Computed values

When chalcopyrite BeSiN$_{2}$ is calculated with LDA, the cell volume per atom is 8.1 Å^3/atom. Experimentally, BeSiN2 (Pna21) has a volume of 8.36 Å³/atom (diffraction).

We ran PBEsol on LaYCu2Si2 in P-3m1 and found that its cell volume per atom is 19.3 Å^3/atom.

We ran GFN1-xTB (tight binding) on GeSiC$_{2}$ in No. 115 and found that its cell volume per atom is 11.8 Å^3/atom.

When intermetallic NbRu$_{3}$ in No. 139 is calculated with PBEsol, the cell volume per atom is 14.3 Å^3/atom.

When AgBiTe2 in R-3m is calculated with PET-OMAD-S (machine-learned potential), the cell volume per atom is 28.2 Å^3/atom. Experimentally, AgBiTe2 (P-3m1) has a volume of 29.89 Å³/atom (diffraction).

When Mo$_{4}$S$_{3}$SeTe$_{4}$ in No. 156 (+1.6% biaxial strain in the (0001) plane) is calculated with rVV10, the cell volume per atom is 23.1 Å^3/atom.

We ran r²SCAN on Pb5SnS4Se2 in P-3m1 (+2.4% biaxial strain in the (11-20) plane) and found that its cell volume per atom is 28.0 Å^3/atom.

When magnesium zinc selenide (MgZn$_{4}$Se$_{5}$) in No. 119 is calculated with PBEsol, the cell volume per atom is 23.1 Å^3/atom.